* AlZn4La5 in #123: HSE12 density of states within about 0.2 eV of the Fermi level 0.786 states/eV per atom
* VW2Ta2C5(110) surface in #139, slab thickness = 8.7 Å: PBEsol density of states within about 0.2 eV of the Fermi level 0.499 states/eV per atom
* Cu2NiTi(100) surface in #129, slab thickness = 9.2 Å: r²SCAN density of states within about 0.2 eV of the Fermi level 0.641 states/eV per atom
* MoPAs(110) surface in #12, slab thickness = 11.8 Å: HSE12 density of states within about 0.2 eV of the Fermi level 0.274 states/eV per atom
* Pd4PtMg(010) surface in #65, slab thickness = 5.8 Å: HISS density of states within about 0.2 eV of the Fermi level 0.730 states/eV per atom
* ErTiSi in P4/nmm: mBEEF density of states within about 0.2 eV of the Fermi level 2.011 states/eV per atom, spin polarisation near the Fermi level -81.58 %, largest spin moment on one atom 2.413 μB; vs expt.: ordered moment = 8.4 μB (for Er, give or take 0.5, at 2 K, by neutron diffraction, on a powder)
* Zn5CuAg4(110) surface in #123, slab thickness = 8.4 Å: vdW-DF3-opt2 (remark: doubtful) density of states within about 0.2 eV of the Fermi level 0.221 states/eV per atom
* Au4Sr5Ge(101) surface in #123, slab thickness = 11.0 Å: HSE06 (remark: doubtful) density of states within about 0.2 eV of the Fermi level 0.522 states/eV per atom
* Mo5V4(110) surface in #139, slab thickness = 19.4 Å: r2SCAN+SOC density of states within about 0.2 eV of the Fermi level 0.702 states/eV per atom
* Hf2NbSnS8 in P2/m, sheet, 2 layers: r2SCAN+D3(BJ)-ATM+SOC density of states within about 0.2 eV of the Fermi level 0.265 states/eV per atom
* SnNiRhLaAs(100) surface in #129, slab thickness = 4.3 Å: HSE06 density of states within about 0.2 eV of the Fermi level 0.534 states/eV per atom
* Sn5In2 in #71: PBEsol density of states within about 0.2 eV of the Fermi level 0.485 states/eV per atom
* ScZr4Ru5 in P4/mmm, (110) surface, 6.8 Å film: r²SCAN density of states within about 0.2 eV of the Fermi level 0.925 states/eV per atom
* MoAs2 (molybdenum diarsenide) in #12, (110) surface plane, slab thickness = 9.1 Å: r2SCAN+SOC density of states within about 0.2 eV of the Fermi level 0.574 states/eV per atom
* Zn6Ir2Mg(11-20) surface in #166, slab thickness = 3.6 Å: PBEsol (remark: doubtful) density of states within about 0.2 eV of the Fermi level 0.453 states/eV per atom
* Ag4Au4Pd(110) surface in #139, slab thickness = 12.2 Å: MS0 density of states within about 0.2 eV of the Fermi level 0.265 states/eV per atom
* RuZr5(100) surface in #12, slab thickness = 15.4 Å: optB88-vdW density of states within about 0.2 eV of the Fermi level 1.233 states/eV per atom
* PtAuBi2 in R-3m, (11-20) surface, 6.0 Å film: PBEsol density of states within about 0.2 eV of the Fermi level 0.566 states/eV per atom
* Ga3RhLa(100) surface in #107, slab thickness = 6.4 Å: r²SCAN density of states within about 0.2 eV of the Fermi level 0.667 states/eV per atom
* Ru2Co in P-3m1, (0001) surface, 12.6 Å film: PBEsol+SOC density of states within about 0.2 eV of the Fermi level 1.577 states/eV per atom, largest spin moment on one atom 0.928 μB, largest orbital moment on one atom, in size 0.050 μB
* GaPtCoMn, (110)-cut slab, about 8 Å thick, with iridium in place of the outermost cobalt: PBEsol density of states within about 0.2 eV of the Fermi level 0.545 states/eV per atom, spin polarisation near the Fermi level 8.66 %, largest spin moment on one atom 3.707 μB
* NiCoIr2 in #119: PBEsol density of states within about 0.2 eV of the Fermi level 1.218 states/eV per atom, mean Fermi velocity 3.289 10⁵ m/s, shear modulus (Hill average) 173.9 GPa, Young's modulus (Hill average) 443.1 GPa, elastic constant C11 468.9 GPa, elastic constant C12 257.8 GPa
* Mo3WTa(010) surface in #8, slab thickness = 6.7 Å: PBEsol density of states within about 0.2 eV of the Fermi level 0.970 states/eV per atom
* W2VGeSi5(110) surface in #107, slab thickness = 9.0 Å: r²SCAN density of states within about 0.2 eV of the Fermi level 0.572 states/eV per atom